tungsten titanium vanadium selenide (WTi$_2$VSe$_8$) (space group Cmm2, orthorhombic) by DFT-LDA → average volume per atom 20.7 A^3/atom
CuAlCl4 (space group P2/m), +1.2% uniaxial strain along [100] by PBE+D4 → average volume per atom 21.0 A^3/atom; vs expt.: unstrained CuAlCl4 (Pna21): volume 25.06 Å³/atom (293 K, diffraction)
Hg5SeTe4 (space group I-4) by DFT (PBE) → average volume per atom 36.3 A^3/atom
ordered GaP$_{0.5}$Sb$_{0.5}$ (space group P3m1, trigonal) by WC → average volume per atom 24.3 A^3/atom
Na$_2$BaMgP$_2$O$_8$ (space group P$\bar{3}$, trigonal), (0001) biaxial strain, ε = -2.25% by DFT (PBE) → average volume per atom 12.2 A^3/atom; vs expt.: unstrained Na2BaMgP2O8 (P-3): volume 12.17 Å³/atom (diffraction)
Ge$_2$SbGaTe$_5$ (space group P3m1, trigonal), (0001) biaxial strain, ε = +1.5% by rev-vdW-DF2 → average volume per atom 28.7 A^3/atom
ordered BeTe$_{0.75}$Se$_{0.25}$ (space group P$\bar{4}$3m, cubic) by DFT (PBEsol) → average volume per atom 20.8 A^3/atom
YSc2InN4 (space group P4mm), -2.25% biaxial strain in the (001) plane by PET-MAD-S 1.6 (machine-learned potential) → average volume per atom 12.3 A^3/atom
Ta-Ti-Ru compound TaTiRu$_2$ (space group P4/mmm, tetragonal), (100) biaxial strain, ε = -1.5% by DFT-LDA → average volume per atom 14.3 A^3/atom
ordered Al$_{0.75}$Ga$_{0.25}$P (space group P$\bar{4}$3m, cubic), (111) biaxial strain, ε = +0.8% by GFN1-xTB (tight binding) → average volume per atom 21.9 A^3/atom
alpha-cristobalite SiO$_2$ by PBEsol+D3 → average volume per atom 12.2 A^3/atom; vs expt.: volume 14.11 Å³/atom (10 K, diffraction)
CsCl-type CoAl by EAM (force field) → average volume per atom 13.1 A^3/atom